Simulation summary

| formula | space group | system | method | remark | result | experiment |
|---|---|---|---|---|---|---|
| Cd3HgZn2Te6 | Pm | - | hybrid DFT (HSE06) | - | computed widest gap near the Fermi level 1.266 eV; computed gap between filled and empty levels 1.266 eV | - |
| Pb7SeTe6 | I4/mmm, tetragonal | - | M05 | - | computed widest gap near the Fermi level 1.590 eV; computed gap between filled and empty levels 1.590 eV | - |
| Ba3NF3 | P21/m | P substituting for N, 1 in 4 | DD-r2SCANH | - | computed widest gap near the Fermi level 3.227 eV; computed gap between filled and empty levels 3.227 eV | - |
| Sn4Ge4SSe7 | Pm, monoclinic | neutral Sn-site vacancy (VSn) (site 3 of 3), 32-site supercell | hybrid DFT (HSE06) | - | computed widest gap near the Fermi level 0.588 eV; computed gap between filled and empty levels 0.588 eV | - |
| Ga8P3As5 | P2 | neutral As interstitial, 32-atom cell | GW (G0W0 from r2SCAN) | - | computed widest gap near the Fermi level 0.564 eV; computed gap between filled and empty levels 0.367 eV | - |
| Ga4Al2P3As3 | Pm, monoclinic | - | GW (G0W0 from r2SCAN) | - | computed widest gap near the Fermi level 1.855 eV; computed gap between filled and empty levels 1.855 eV | - |
| CsKAgSb | Ama2, orthorhombic | neutral Ag-on-K antisite defect (AgK), 32-site supercell | hybrid DFT (HSE06) | - | computed widest gap near the Fermi level 1.581 eV; computed gap between filled and empty levels 1.581 eV | - |
| Al4NP3 | R3m, rhombohedral | As substitutional on P (AsP) (site 3 of 3), on 1 of 12 sublattice sites | DD-r2SCANH | - | computed widest gap near the Fermi level 1.440 eV; computed gap between filled and empty levels 1.440 eV | - |
| Th3P4-type zirconium(IV) nitride | - | Sr substitutional on Zr (SrZr), on 1 of 12 sublattice sites | hybrid DFT (HSE06) | - | computed widest gap near the Fermi level 1.043 eV; computed gap between filled and empty levels 0.000 eV | undoped Zr3N4 (cubic Th3P4 type, I-43d): band gap 1.6 eV (direct; spectroscopy combined with theory, soft X-ray spectroscopy) |
| AgCoF4 | Cmmm, orthorhombic | Sn substitutional on Co (SnCo), on 1 of 4 sublattice sites | DFT (r2SCAN) | not the ground state | computed widest gap near the Fermi level 0.568 eV | - |
| Mg2HfSnO6 | R3, rhombohedral | neutral Sn-site vacancy (VSn), 40-site supercell | DD-r2SCANH | - | computed widest gap near the Fermi level 2.431 eV; computed gap between filled and empty levels 0.000 eV; net spin moment of the cell 4 μB; largest spin moment on one atom 0.807 μB | - |
| rutile MgF2 | P42/mnm | O substituting for F, under -1% of biaxial strain in the (001) plane, 1 in 16 | DFT (LDA) | - | computed widest gap near the Fermi level 5.084 eV; computed gap between filled and empty levels 0.786 eV | undoped MgF2 (P42/mnm): optical gap 11.8 eV (single crystal) |
| magnesium hexafluorotitanate | P-31c, trigonal | Bi substitutional on Ti (BiTi), on 1 of 6 sublattice sites | HSE12 | - | computed widest gap near the Fermi level 2.704 eV; computed gap between filled and empty levels 2.024 eV; net spin moment of the cell 1 μB; largest spin moment on one atom 0.286 μB | - |
| MgCdSe2 | Pmc21 | - | hybrid DFT (HSE06) | - | computed widest gap near the Fermi level 2.609 eV; computed gap between filled and empty levels 2.609 eV | - |
| SrPS3 | P21/c | - | DD-PBE0 | - | computed widest gap near the Fermi level 4.838 eV; computed gap between filled and empty levels 4.838 eV | - |
| Ba2BiNbO6 | C2/c | Zr substituting for Bi, 1 in 4 | DFT (PBEsol) | doubtful: the moment doesn't fit the electron count, so bands are partly filled on this k-mesh | computed widest gap near the Fermi level 2.001 eV; computed gap between filled and empty levels 0.000 eV | Ba2BiNbO6 (double perovskite, R-3): band gap 2.8 eV (film, 300 K, UV-vis-NIR absorption) |
| CdZn3Si2O8 | Imm2, orthorhombic | Sn substitutional on Si (SnSi), on 1 of 4 sublattice sites | hybrid DFT (HSE06) | - | computed widest gap near the Fermi level 3.148 eV; computed gap between filled and empty levels 3.148 eV | - |
| Pb2HfSnO6 | R3 | neutral Hf-on-Pb antisite (site 1 of 2), 30-atom cell | hybrid DFT (HSE06) | - | computed widest gap near the Fermi level 2.922 eV; computed gap between filled and empty levels 2.922 eV | - |
| cubic zinc telluride | - | Ca substitutional on Zn (CaZn), on 1 of 16 sublattice sites | GW (G0W0 from r2SCAN) | - | computed widest gap near the Fermi level 2.328 eV; computed gap between filled and empty levels 2.328 eV | undoped ZnTe (zincblende, F-43m): band gap 2.3 eV |
| HgZn2SSe2 | Imm2 | - | DFT (r2SCAN) | - | computed widest gap near the Fermi level 0.852 eV; computed gap between filled and empty levels 0.852 eV | - |
| calcium thiosilicate | Ama2, orthorhombic | - | B1WC | - | computed widest gap near the Fermi level 4.218 eV; computed gap between filled and empty levels 4.218 eV | - |
| Li2PdBr6 | P-31m, trigonal | neutral Br-site vacancy (VBr), 27-site supercell | TASK | - | computed widest gap near the Fermi level 0.762 eV; computed gap between filled and empty levels 0.762 eV | - |
| CaMn2I6 | P-31m, trigonal | - | hybrid DFT (HSE06) | - | computed widest gap near the Fermi level 3.671 eV; computed gap between filled and empty levels 3.671 eV; largest spin moment on one atom 4.557 μB | - |
| tantalum(V) oxide | Cmmm, orthorhombic | Rh substitutional on Ta (RhTa), on 1 of 12 sublattice sites | hybrid DFT (HSE06) | - | computed widest gap near the Fermi level 1.929 eV; computed gap between filled and empty levels 1.929 eV; net spin moment of the cell 2 μB; largest spin moment on one atom 0.750 μB | undoped Ta2O5 (phase not stated): band gap 3.9 eV |
| RbC | Pnma, orthorhombic | neutral interstitial H atom (H_i), 32-site supercell | hybrid DFT (HSE06) | - | computed widest gap near the Fermi level 2.753 eV; computed gap between filled and empty levels 1.627 eV; net spin moment of the cell 1 μB; largest spin moment on one atom 0.161 μB | - |
| double perovskite Ba2YSbO6 | - | - | DFT (r2SCAN) | - | computed widest gap near the Fermi level 4.683 eV; computed gap between filled and empty levels 4.683 eV | - |
| MgCd7S4Se4 | P1, triclinic | Zn substitutional on Cd (ZnCd) (site 2 of 7), on 1 of 14 sublattice sites | hybrid DFT (HSE06) | - | computed widest gap near the Fermi level 2.056 eV; computed gap between filled and empty levels 2.056 eV | - |
| strontium gallate | I-42d, tetragonal | neutral O-site vacancy (VO), 28-site supercell | hybrid DFT (HSE06) | - | computed widest gap near the Fermi level 3.282 eV; computed gap between filled and empty levels 3.282 eV | undoped SrGa2O4 (phase not stated): optical gap 4.7 eV (optical absorption) |
| PNO | P32, trigonal | As substitutional on P (AsP), on 1 of 18 sublattice sites | M06-HF | - | computed widest gap near the Fermi level 12.88 eV; computed gap between filled and empty levels 12.88 eV | - |
| rhombohedral lanthanum gallate | R-3c, rhombohedral | Nd substitutional on La (NdLa), Nd doping level: 25% | DD-RSH-CAM | doubtful | computed widest gap near the Fermi level 6.859 eV | undoped LaGaO3 (Pnma): band gap 4.4 eV |
| InSiTe3 | P-31m, trigonal | Gd substitutional on In (GdIn), on 1 of 6 sublattice sites | M05-2X | - | computed widest gap near the Fermi level 3.345 eV; computed gap between filled and empty levels 3.345 eV; net spin moment of the cell 7 μB; largest spin moment on one atom 7.022 μB | - |
| CaRuO4 | I41/amd, tetragonal | neutral interstitial H atom (H_i), 48-site supercell | RS-DDH | - | computed widest gap near the Fermi level 2.153 eV; computed gap between filled and empty levels 2.153 eV; net spin moment of the cell 1 μB; largest spin moment on one atom 0.910 μB | - |